Simulation summary

CsAg3Se2 in C2/m was studied in HSE06, where its theoretical direct band gap equals 0.988 eV. the tetragonal BaO₂ (100) surface in I4/mmm (thickness t = 9.4 Å) was studied in HSE12, where its electron affinity χ equals 1.2 eV. A Tl-on-Ga substitution (site 1 of 2) in Al₃Ga₂InSb₆ in Pm (substitution level 1/8) was studied in PBEsol, where its theoretical maximum bandgap in the neighbourhood of the Fermi energy equals 0.479 eV and its theoretical electronic gap between occupied and empty levels equals 0.479 eV. Within r²SCAN, a neutral F-site vacancy (site 1 of 3) in Ag₅F₈In in C2/m (relative to the pure elements, supercell of 28 atoms) is found to have a formation enthalpy of 3.9 eV. K8BC7 in P2 (far pair) was studied in CHGNet 0.3.0 (machine-learned potential), where its E(pair) − E(isolated defects) equals 0.082 eV. Within r²SCAN+D3(BJ)-ATM, the PdTa₂ (001) surface in P4/nmm (thickness t = 9.3 Å) is found to have an electronic density of states near the Fermi level (within about 0.2 eV) of 1.067 states/eV per atom. CuGe₂P₃ in Cc was studied in PBEsol, where its bulk modulus B0 equals 90 GPa. In the lab, CuGe2P3 (alloy, F-43m) shows a bulk modulus of 86.7 GPa. Within PET-MAD-S 1.6 (machine-learned potential), a neutral N interstitial defect in PbPd₂Sc₂ in P4/mbm (relative to the pure elements, supercell of 30 atoms) is found to have a formation enthalpy of -0.8 eV. Within PBEsol, Pt substituting for Rh in U2Rh2In in P4/mbm (12.5% Pt) is found to have a unit-cell parameter a of 7.573 angstrom, a unit-cell parameter c of 3.479 angstrom, a ⟨dNN⟩ (dopant site, 9-fold coordination) of 2.894 angstrom and a volumetric strain based on volume per atom of 0.869 %. Within TM, the MgSr₅ (10-10) surface in P-62m (thickness t = 18.2 Å) is found to have a theoretical energy band gap of 0.0 eV. Within PET-OMat-S (machine-learned potential), AlCa₂Ga₃Mg₁₀ in C2 is found to have a heat of formation of -0.2 eV per atom. Within MS-PBEl, the ordered K₀.₂Na₀.₈I (100) surface in I4/mmm (thickness t = 9.3 Å) (remark: doubtful: it includes the strain energy of another functional's geometry) is found to have an E_surf of 0.1 J m-2. Within HSEsol+SOC, rock-salt BaTe in Fm-3m is found to have a mean atomic volume of 42 Å³/atom. Experiment gives it a volume of 42.62 Å³/atom (diffraction). Within r²SCAN, the IrSnY (001) surface in Pnma (thickness t = 11.9 Å) is found to have an avg. NN distance rNN of 2.735 angstrom, a film thickness t from the outermost nuclear positions of 10.54 angstrom and a smallest interatomic separation of 2.673 angstrom. Within PBEsol, AlCsTe₂ in C2/c is found to have a heat of formation of -0.8 eV per atom. Ta at a substitutional site in Ru (substitution level 1/36) was studied in PET-MAD-S 1.6 (machine-learned potential), where its substitution energy equals -0.8 eV. Within rev-vdW-DF2, A15 Ta3Au in Pm-3n is found to have an electronic density of states near the Fermi level (within about 0.4 eV) of 1.117 states/eV per atom. A neutral Mg-site vacancy in Cl₂I₂K₂Mg in I4/mmm (35-atom host supercell) was studied in HSE06 (remark: doubtful: differences from other cells or methods may come from unequal k-meshes, smearings or other settings), where its highest spin magnetic moment among all atomic sites equals 0.466 Bohr magnetons. Within HSE06, AlI₄Na in I-4 is found to have a unit-cell parameter a of 7.216 angstrom, a unit-cell parameter c of 11.45 angstrom, a ρ of 3.106 g/cm^3, an avg. NN distance rNN of 2.646 angstrom and a smallest interatomic separation of 2.549 angstrom. Within LDA, a Ga-on-Ge substitution (5-fold site) in Ge₂Ni₂Zr in P4/nmm (substitution level 1/16) is found to have an electronic density of states near the Fermi level (within about 0.4 eV) of 0.549 states/eV per atom. Within r²SCAN+rVV10, a Zn-on-Cu substitution in Cu₂HgSnTe₄ in I-42m (substitution level 1/8) is found to have a substitution energy of -0.2 eV. Within LDA, Ba₄BiSe₂ in I4₁/amd is found to have an electronic density of states near the Fermi level (within about 0.4 eV) of 0.696 states/eV per atom. Ni substituting for Cu (site 1 of 4) in PdAu2Cu4Sn5 in P3m1 (1 in 12) was studied in vdW-DF-cx, where its electronic density of states near the Fermi level (within about 0.4 eV) equals 0.417 states/eV per atom. Within HSE06, the Ir₅MgMo₄ (110) surface in P4/mmm (thickness t = 5.9 Å) (remark: doubtful: it includes the strain energy of another functional's geometry) is found to have an E_surf of 3.2 J m-2. A neutral Cd antisite on the Zn site (site 1 of 2) in CdMgTe₄Zn₂ in I-4 (40-atom host supercell) was studied in HSE06, where its theoretical maximum bandgap in the neighbourhood of the Fermi energy equals 2.291 eV and its theoretical electronic gap between occupied and empty levels equals 2.291 eV. A Pb-on-In substitution in InLaZn in P6₃mc (substitution level 1/8) was studied in HSE06, where its electronic density of states near the Fermi level (within about 0.4 eV) equals 0.324 states/eV per atom. Al₄BaPt₄ in I4/m was studied in HSE06 (remark: doubtful: it includes the strain energy of another functional's geometry), where its heat of formation equals -1.1 eV per atom. Within PBEsol, the (11-20) surface of SrIn2P2 in R-3m (8.2 Å film) is found to have an electron affinity χ of 3.1 eV. In5P3As2 in C2 was studied in PBEsol, where its bulk modulus B0 equals 62 GPa. Within HSE06, the Co₃Mn₃Si₂ (11-20) surface in R3m (thickness t = 5.9 Å) (remark: doubtful: it includes the strain energy of another functional's geometry) is found to have an E_surf of 1.7 J m-2. Within PET-OMat-S+D3(BJ) (machine-learned potential), a neutral Ti-site vacancy in CsTe₂Ti in C2/c (relative to the pure elements, supercell of 32 atoms) is found to have a formation enthalpy of 1.1 eV. A 2D form of Bi₄GeSnTe₈ in P2/m (1-layer-thick film) was studied in rVV10, where its cleaving energy equals 0.4 J m-2.